DFT results

DFT-HSE06 predicts that BaCa3O4 (Cmmm) has a calculated band gap of 4.3 eV.
DFT-HSE06 predicts that β-bismuth tetratitanate has a volume of 12 Å³/atom. Experiment gives it a volume of 12.24 Å³/atom (diffraction).
DFT-PBEsol gives SrZrO3 (C2/m) (remark: without LO-TO splitting) a highest zone-center phonon of 647 cm-1.
SCAN predicts that α′-Ag3In (Pm-3m) has a density of states within about 0.4 eV of the Fermi level of 0.299 states/eV per atom.
DFT-PBEsol gives LaYAuZn (F-43m) a calculated band gap of 0.0 eV.
PET-MAD-S 1.6 (machine-learned potential) gives Be3Zn3S5Se (P3m1) (-1% isotropic strain within the (0001) plane) an energy relative to the unstrained cell of 1.906 meV/atom and a mean in-plane stress, positive in tension of -1.768 GPa.
DFT-r2SCAN predicts that MgCdS2 (R3m) (pressurized to 1.5 GPa) has a lattice constant a of 4.048 Å, a lattice constant c of 19.81 Å, a density of 3.559 g/cm³, a mean distance to the nearest neighbour of 2.451 Å, a shortest distance from S to its first shell of neighbours of 2.422 Å and a longest distance from S to its first shell of neighbours of 2.527 Å.
DFT-PBEsol gives gamma-caesium lead iodide (Pnma) (-2.4% strain along the [100] axis, no transverse cell relaxation) (remark: without LO-TO splitting) a highest zone-center phonon of 118 cm-1.